Calculated properties

compound, space group, functional, result, measured
SrCdSbH, P3m1, r2SCAN shifted to the HSE06 gap, refractive index at 589 nm (E ⊥ c) 4.01; refractive index n in the crystallographic c direction at λ = 589 nm 3.30, -
orthorhombic bismuth fluoride, -, r2SCAN shifted to the HSE06 gap, refractive index at 589 nm for light polarized along a 1.89; b-axis refractive index at 589 nm 1.87; refractive index n in the crystallographic c direction at λ = 589 nm 1.83, "BiF3 (cubic, Fm-3m): refractive index = 1.74 (at 589 nm); BiF3 (phase not stated): refractive index = 1.74 (at 589 nm)"
AlHSnSr, "P3m1, no. 156", r2SCAN shifted to the HSE06 gap, refractive index at 589 nm (E ⊥ c) 5.18; refractive index n in the crystallographic c direction at λ = 589 nm 3.92, -
C13H14N2O3S, "P-1, no. 2", r2SCAN+rVV10 shifted to the HSE06 gap, refractive index at 589 nm for light polarized at 44° to b 1.76; refractive index n for 589 nm light polarised at 44° to the c axis 1.82; 589 nm refractive index along an indicatrix axis inclined at 17° to a 2.11, -
AmO8V2Y, "I-4m2, no. 119", r2SCAN shifted to the HSE06 gap, refractive index at 589 nm (E ⊥ c) 2.02; refractive index n in the crystallographic c direction at λ = 589 nm 2.18, -
F8Ge2Ti, "C2/m, no. 12", r2SCAN+U+rVV10 shifted to the HSE06 gap, index of refraction at 589 nm almost perpendicular to the ab-plane 1.72; 589 nm refractive index along an indicatrix axis inclined at 6° to a 1.79; b-axis refractive index at 589 nm 1.81, -
AlTe, P-6m2, r2SCAN+rVV10 shifted to the HSE06 gap, refractive index at 589 nm (E ⊥ c) 3.11; refractive index n in the crystallographic c direction at λ = 589 nm 2.92, -
B2Ba2HgS6, "C2/m, no. 12", r2SCAN shifted to the HSE06 gap, refractive index n for 589 nm light polarised at 12° to the c axis 2.37; 589 nm refractive index along an indicatrix axis inclined at 13° to a 2.53; b-axis refractive index at 589 nm 2.95, -
dysprosia (Dy2O3), "R-3c, no. 167", r2SCAN shifted to the HSE06 gap, refractive index at 589 nm (E ⊥ c) 1.97; refractive index n in the crystallographic c direction at λ = 589 nm 1.92, "Dy2O3 (C, Ia-3): refractive index = 1.974 (at 589 nm); Dy2O3 (Ia-3): refractive index = 1.9757 (single crystal, at 589.3 nm, small-prism refractometry)"
Cl2InO2Sc, "Pmm2, no. 25", r2SCAN+rVV10 shifted to the HSE06 gap, refractive index at 589 nm for light polarized along a 1.94; b-axis refractive index at 589 nm 1.85; refractive index n in the crystallographic c direction at λ = 589 nm 1.90, -
C22H24Cl4Cu2N6S2, "P-1, no. 2", r2SCAN+rVV10 shifted to the HSE06 gap, 589 nm refractive index along an indicatrix axis inclined at 53° to a 1.72; refractive index at 589 nm for light polarized at 20° to b 1.80; refractive index n for 589 nm light polarised at 25° to the c axis 1.83, -
RbPu2O7, Imma, r2SCAN shifted to the HSE06 gap, refractive index at 589 nm for light polarized along a 2.35; b-axis refractive index at 589 nm 2.52; refractive index n in the crystallographic c direction at λ = 589 nm 2.31, -
C20H28Br2N8, P-1, r2SCAN+rVV10 shifted to the HSE06 gap, 589 nm refractive index along an indicatrix axis inclined at 41° to a 1.60; refractive index at 589 nm for light polarized at 25° to b 1.81; 589 nm refractive index along an indicatrix axis inclined at 49° to a 2.00, -
lanthanum chloromolybdate (LaMoO4Cl), "C2/m, no. 12", r2SCAN shifted to the HSE06 gap, b-axis refractive index at 589 nm 1.87; refractive index n for 589 nm light polarised normal to (001) 1.99; refractive index at 589 nm for light polarized along a 2.00, -
ErMnO3, Pnma, r2SCAN+U shifted to the HSE06 gap, refractive index at 589 nm for light polarized along a 2.37; b-axis refractive index at 589 nm 2.25; refractive index n in the crystallographic c direction at λ = 589 nm 2.48, -
C12H8FeN4S2, C2/c, r2SCAN+rVV10 shifted to the HSE06 gap, 589 nm refractive index along an indicatrix axis inclined at 37° to a 1.80; refractive index n for 589 nm light polarised at 14° to the c axis 2.42; b-axis refractive index at 589 nm 2.49, -